Computed values

We ran PET-OMat-S (machine-learned potential) on SrTeSe2 (P4mm) and found that its volume per atom is 30.0 Å^3/atom.
We ran DFT-PBEsol on intermetallic TaVNi4 (Pmmn) and found that its density of states within about 0.4 eV of the Fermi energy is 0.667 states/eV per atom.
When CrCo5 (P-62m) is calculated with DFT-PBEsol (remark: doubtful), the formation enthalpy is 0.03 eV per atom.
When the rhodium palladium arsenide RhPdAs (P4/nmm) (uniaxial strain ε = -0.8% along [100]) is calculated with DFT-r2SCAN, the volume per atom is 15.5 Å^3/atom.
When the molybdenum chromium aluminum nitride Mo4CrAlN2 (P-6m2) is calculated with AM05 (remark: doubtful: it includes the strain energy of another functional's geometry), the formation enthalpy is -0.09 eV per atom.
When intermetallic BaAu2 (P6/mmm) is calculated with PET-OMat-S (machine-learned potential), the bulk modulus B0 is 44 GPa.
When intermetallic Nb2MoAl12 (Cm) (uniaxial strain ε = +1% along [010]) is calculated with DFT-PBEsol, the density of states within about 0.4 eV of the Fermi energy is 0.458 states/eV per atom, the E_strain is 0.880 meV per atom and the applied uniaxial stress (σ > 0 for tension) is 1.843 GPa.
When V3Cr3Ge2 (R32) (+1.6% biaxial strain in the (0001) plane, other dimensions held) is calculated with DFT-r2SCAN, the density of states within about 0.2 eV of the Fermi energy is 0.501 states/eV per atom, the E_strain is 9.902 meV per atom and the ⟨σ∥⟩ (tension positive) is 7.917 GPa.
We ran DFT-r2SCAN on the titanium aluminum bromide TiAlBr6 (R-3) and found that its calculated density is 4.415 g/cm³, its nearest-neighbor distance averaged over all atoms is 2.532 angstrom, its unit-cell parameter a is 6.441 angstrom, its unit-cell parameter c is 17.41 angstrom and its average of the 6 shortest interatomic distances from the Al site is 2.523 angstrom.
When intermetallic Ti3Ag2Al (P4/mmm) is calculated with PET-OMat-S (machine-learned potential), the lowest zone-center optical phonon frequency (negative if imaginary) is 74.76 cm^-1.
When intermetallic Ca2RuCoSn4 (Amm2) (+0.5% (001) biaxial strain) is calculated with HISS+SOC, the calculated energy band gap is 0.00 eV.
We ran DFT-r2SCAN on intermetallic Ru6Al5Sn (Cmmm) (cell parameters taken from Ru6Al5Ge) and found that its density of states within about 0.4 eV of the Fermi energy is 0.632 states/eV per atom.
When C5H9I4Hg2NO2 (P1) is calculated with r2SCAN+rVV10 (remark: doubtful: it includes the strain energy of another functional's geometry), the formation enthalpy is -0.45 eV per atom.
We ran TASK on the indium gallium aluminum antimonide In2Ga3Al3Sb8 (P3m1) and found that its calculated minimum direct band gap is 0.647 eV.
We ran DFT-HSE06 on the cobalt silicide Co3Si (P63/mmc) and found that its density of states within about 0.2 eV of the Fermi energy is 0.478 states/eV per atom.
We ran PET-OMat-S (machine-learned potential) on intermetallic TiCoCuZn (F-43m) and found that its polycrystalline longitudinal sound velocity is 5.045 km s⁻¹, its transverse elastic wave velocity in the polycrystal is 2.195 km s⁻¹ and its Debye temperature derived from elastic moduli is 314.4 K.
When the manganese rhodium cobalt germanide MnRhCoGe (F-43m) is calculated with DFT-HSE06, the density of states within about 0.2 eV of the Fermi energy is 0.284 states/eV per atom, the spin polarization ratio near the Fermi energy is 27.59 %, the VRH shear modulus G is 76.60 GPa, the polycrystalline Young's modulus (Hill) is 198.4 GPa, the elastic stiffness constant C11 is 225.7 GPa and the elastic stiffness constant C12 is 128.8 GPa.
When chalcopyrite magnesium silicon arsenide is calculated with DFT-r2SCAN, the median photon energy of the optical transitions is 4.536 eV.
We ran DFT-HSE06 on intermetallic Ba2In (P-62m) and found that its calculated energy band gap is 0.00 eV.
When SiSe2 (P-3m1) is calculated with HSE06+D3(BJ), the lowest photon energy hν with α ≥ 10 μm⁻¹ is 2.576 eV, the 589 nm reflectivity is 28.34 %, the refractive index at 589 nm is 3.272, the absorption index k at 589 nm is 0.115, the refractive index at 193 nm is 2.895 and the absorption index k at 193 nm is 2.775.
When intermetallic Zn3NbAu4 (P4/mmm) is calculated with DFT-PBEsol, the formation enthalpy is -0.21 eV per atom.
We ran MACE-MPA-0+D3(BJ) (machine-learned potential) on the tin gallium sulfide SnGa4S7 (Pc) and found that its volume per atom is 23.3 Å^3/atom. In the lab, it shows a volume of 22.91 Å³/atom (293 K, diffraction).
We ran PET-MAD-S 1.6 (machine-learned potential) on the cesium mercury gallium fluoride CsHgGaF6 (P312) and found that its formation enthalpy is -2.55 eV per atom.
We ran DFT-PBEsol on Ti2TeSe (P-6m2) and found that its formation enthalpy is -0.93 eV per atom.